{"formula": "Zn₂HgMg₂Se₅", "sg": "#8", "xc": "M06-2X", "calculated maximum gap around the Fermi energy [eV]": 4.085, "calculated gap between the highest occupied and lowest unoccupied levels [eV]": 4.085}
{"formula": "HfBa₄O₆", "sg": "#167", "case": "La atom occupying a Ba lattice site (La_Ba) (6-fold site), site fraction 1/16", "xc": "hybrid DFT (HSE06)", "remark": "doubtful: the cells may be in different spin or electronic states, so their differences needn't come from the stated change", "calculated maximum gap around the Fermi energy [eV]": 4.158}
{"formula": "CuGaBr4", "sg": "I-4", "xc": "DFT (r2SCAN)", "calculated maximum gap around the Fermi energy [eV]": 2.138, "calculated gap between the highest occupied and lowest unoccupied levels [eV]": 2.138}
{"formula": "Ga₅InSe₂S₄", "sg": "#8", "case": "Te atom occupying a Se lattice site (Te_Se) (site 2 of 2), site fraction 1/6", "xc": "r2SCAN+D3(BJ)", "calculated maximum gap around the Fermi energy [eV]": 1.554, "calculated gap between the highest occupied and lowest unoccupied levels [eV]": 1.554}
{"formula": "BiCuO₂", "sg": "#2", "xc": "DD-r2SCANH", "calculated maximum gap around the Fermi energy [eV]": 2.343, "calculated gap between the highest occupied and lowest unoccupied levels [eV]": 2.343}
{"formula": "RuAl2", "sg": "I4/mmm", "observed": "RuAl2 (Fddd): band gap 0.3 eV (polycrystal, 95% dense, Arrhenius fit of resistivity above 500 K)", "xc": "HSE03", "calculated maximum gap around the Fermi energy [eV]": 0.304, "calculated gap between the highest occupied and lowest unoccupied levels [eV]": 0.304}
{"formula": "chalcopyrite magnesium silicon phosphide", "case": "Sn atom occupying a Mg lattice site (Sn_Mg), site fraction 1/10", "observed": "undoped MgSiP2 (chalcopyrite, I-42d): band gap 2.03 eV", "xc": "DFT (PBEsol)", "calculated maximum gap around the Fermi energy [eV]": 0.905, "calculated gap between the highest occupied and lowest unoccupied levels [eV]": 0.000}
{"formula": "GaZn₂NO₂", "sg": "#36", "xc": "hybrid DFT (HSE06)", "calculated maximum gap around the Fermi energy [eV]": 2.643, "calculated gap between the highest occupied and lowest unoccupied levels [eV]": 2.643}
{"formula": "AgHS", "sg": "#12", "xc": "TPSSh", "calculated maximum gap around the Fermi energy [eV]": 1.355, "calculated gap between the highest occupied and lowest unoccupied levels [eV]": 1.355}
{"formula": "In₂SiO₅", "sg": "#2", "case": "Ga atom occupying an In lattice site (Ga_In) (site 4 of 4), site fraction 1/8", "xc": "hybrid DFT (HSE06)", "calculated maximum gap around the Fermi energy [eV]": 4.243, "calculated gap between the highest occupied and lowest unoccupied levels [eV]": 4.243}
{"formula": "HfGeSiN₄", "sg": "#24", "case": "Al atom occupying a Si lattice site (Al_Si), site fraction 1/4", "xc": "optB86b-vdW", "calculated maximum gap around the Fermi energy [eV]": 2.696, "calculated gap between the highest occupied and lowest unoccupied levels [eV]": 0.000}
{"formula": "Hf2Zr3Se10", "sg": "P-1", "xc": "HSE06+D3(BJ)", "calculated maximum gap around the Fermi energy [eV]": 1.052, "calculated gap between the highest occupied and lowest unoccupied levels [eV]": 1.052}
{"formula": "CaIrO3-type manganese metagermanate", "case": "neutral Ge vacancy (V_Ge), 30-atom host supercell", "xc": "hybrid DFT (HSE06)", "remark": "not the ground state", "calculated maximum gap around the Fermi energy [eV]": 1.908, "calculated gap between the highest occupied and lowest unoccupied levels [eV]": 1.908, "net spin magnetisation per cell [μ_B]": 26, "highest spin magnetic moment among all atomic sites [μ_B]": 4.602}
{"formula": "SbTaO₄", "sg": "#52", "observed": "SbTaO4 (Pna21): band gap 3.7 eV (powder, diffuse reflectance)", "xc": "SOGGA", "calculated maximum gap around the Fermi energy [eV]": 2.942, "calculated gap between the highest occupied and lowest unoccupied levels [eV]": 2.942}
{"formula": "VTiO₄", "sg": "#29", "case": "Sb atom occupying a vanadium lattice site (Sb_V), site fraction 1/8", "xc": "hybrid DFT (HSE06)", "remark": "doubtful: the cells may differ in a second way, such as a distortion that only some of them made, so their differences needn't come from the stated change", "calculated maximum gap around the Fermi energy [eV]": 1.903, "calculated gap between the highest occupied and lowest unoccupied levels [eV]": 1.903}
{"formula": "Sc2Sb2Se3Te3", "case": "sheet", "xc": "hybrid DFT (HSE06)", "calculated maximum gap around the Fermi energy [eV]": 1.238, "calculated gap between the highest occupied and lowest unoccupied levels [eV]": 1.238}
{"formula": "ilmenite-type magnesium metagermanate", "sg": "#148", "case": "As atom occupying a Ge lattice site (As_Ge), site fraction 1/8", "observed": "undoped MgGeO3 (Pbca): optical gap 5.68 eV (polycrystal, 295 K, diffuse reflectance)", "xc": "DD-r2SCANH", "calculated maximum gap around the Fermi energy [eV]": 3.586, "calculated gap between the highest occupied and lowest unoccupied levels [eV]": 2.541, "net spin magnetisation per cell [μ_B]": 1, "highest spin magnetic moment among all atomic sites [μ_B]": 0.259}
{"formula": "CoY₂S₂Te₂O₁₄", "sg": "#2", "case": "La atom occupying an Y lattice site (La_Y), site fraction 1/4", "xc": "HSE12s", "calculated maximum gap around the Fermi energy [eV]": 5.422, "calculated gap between the highest occupied and lowest unoccupied levels [eV]": 5.422, "net spin magnetisation per cell [μ_B]": 6, "highest spin magnetic moment among all atomic sites [μ_B]": 2.745}
{"formula": "cubic perovskite strontium metasilicate", "case": "Rh atom occupying a Si lattice site (Rh_Si), site fraction 1/8", "xc": "hybrid DFT (HSE06)", "remark": "doubtful: differences from other cells or methods may come from unequal k-meshes, smearings or other settings", "calculated maximum gap around the Fermi energy [eV]": 2.046, "calculated gap between the highest occupied and lowest unoccupied levels [eV]": 0.999}
{"formula": "WMoSSe3", "sg": "Pmm2", "case": "P substituting for S, 1 in 8", "xc": "DD-PBE0", "remark": "doubtful: the k-mesh, or the interpolation on it, may be too coarse", "calculated maximum gap around the Fermi energy [eV]": 0.790, "net spin magnetisation per cell [μ_B]": 1, "highest spin magnetic moment among all atomic sites [μ_B]": 0.098}
{"formula": "TlNa₂SbI₆", "sg": "#146", "xc": "HISS", "calculated maximum gap around the Fermi energy [eV]": 2.647, "calculated gap between the highest occupied and lowest unoccupied levels [eV]": 2.647}
{"formula": "cadmium sulfide", "sg": "#160", "observed": "CdS (phase not stated): band gap 2.47 eV (hexagonal, 6mm symmetry)", "xc": "DD-r2SCANH", "calculated maximum gap around the Fermi energy [eV]": 2.699, "calculated gap between the highest occupied and lowest unoccupied levels [eV]": 2.699}
{"formula": "RbC₂N₂I₃", "sg": "#59", "case": "Te atom occupying an I lattice site (Te_I) (1-fold site), site fraction 1/12", "xc": "HSEsol", "calculated maximum gap around the Fermi energy [eV]": 2.316, "calculated gap between the highest occupied and lowest unoccupied levels [eV]": 1.306, "net spin magnetisation per cell [μ_B]": 1, "highest spin magnetic moment among all atomic sites [μ_B]": 0.199}
{"formula": "NiBiF5", "sg": "C2/c", "case": "Fe substituting for Ni, 1 in 4", "xc": "hybrid DFT (HSE06)", "remark": "not the ground state; doubtful", "calculated maximum gap around the Fermi energy [eV]": 3.069}